Calculated properties

Crystal & Symmetry & Functional & Remark & Result & measured \\
\hline
TiAl contact on AlGaAs$_{2}$ (110) & - & r2SCAN with HSE06 band edges & this method failed a lab check: a barrier's change between two contacts on one III–V crystal; this method failed a lab check: a barrier's change between two nitrides or other such compounds on Si or Ge & electron barrier height 0.584 eV; hole barrier height 1.15 eV & - \\
orthorhombic Sr$_{2}$Ge (001)/orthorhombic SrCO$_{3}$ (100) junction & - & r2SCAN+rVV10 & - & ideal work of separation 1.08 J/m2; closest atomic contact across the interface 2.53 Å; interface dipole (ID) 0.296 eV & - \\
Al$_{0.7}$Si$_{0.3}$ON$_{0.43}$ gate dielectric on GaN & - & DFT (r2SCAN) & a learned potential made the glass & dielectric film density 2.69 g/cm^3; electronic dielectric constant of the gate insulator 2.88 & - \\
2H-WSe$_{2}$ & P6$_{3}$/mmc & hybrid DFT (HSE06) & - & theoretical smallest direct gap 1.94 eV & smallest direct gap 1.62 eV (300 K, piezoreflectance) \\
fcc Pt (111)/cubic NiAl (110) junction, coincidence cell 2 & - & r2SCAN+rVV10 & - & ideal work of separation 4.38 J/m2; closest atomic contact across the interface 2.37 Å; ΔΦ (film relative to the substrate) 0.874 eV & - \\
cubic NbC (100) on top of double perovskite Ca$_{3}$WO$_{6}$ (010), coincidence cell 2 & - & r2SCAN+rVV10 with HSE06 band edges & this method failed a lab check: a barrier's change between two metals on one substrate & electron barrier height 0.602 eV; hole barrier height 4.02 eV & - \\
tetragonal Sn (100)/cubic ScPt$_{3}$ (111) junction & - & r2SCAN+rVV10 & - & ideal work of separation 2.46 J/m2; closest atomic contact across the interface 2.60 Å; ΔΦ (film relative to the substrate) -0.741 eV & - \\
cubic NaBr (100)/hexagonal CaIn$_{2}$P$_{2}$ (10-10) interface & - & r2SCAN+rVV10 with HSE06 band edges & - & VBM of the film relative to the substrate -4.56 eV; CBM of the film relative to the substrate -0.361 eV & - \\
fcc Ag (100)/cubic CuI (110) junction & - & r2SCAN+rVV10 & this method failed a lab check: work of separation & ideal work of separation 0.868 J/m2 & - \\
tetragonal Zr$_{5}$Te$_{4}$ (110)/hexagonal Zr$_{5}$Si$_{3}$ (10-10) junction & - & r2SCAN+rVV10 & - & ideal work of separation 2.22 J/m2; closest atomic contact across the interface 2.84 Å; ΔΦ (film relative to the substrate) 0.0174 eV & - \\
tetragonal PrOCl (001)/tetragonal Pr$_{2}$O$_{2}$Te (101) interface & - & r2SCAN+rVV10 with HSE06 band edges & 4f levels left out & VBM of the film relative to the substrate -4.84 eV; CBM of the film relative to the substrate -1.19 eV & - \\
rhombohedral Al$_{4}$C$_{3}$ (0001)/antifluorite Li$_{2}$O (111) junction & - & r2SCAN+rVV10 & - & ideal work of separation 1.59 J/m2; closest atomic contact across the interface 2.06 Å; interface dipole (ID) 3.00 eV & - \\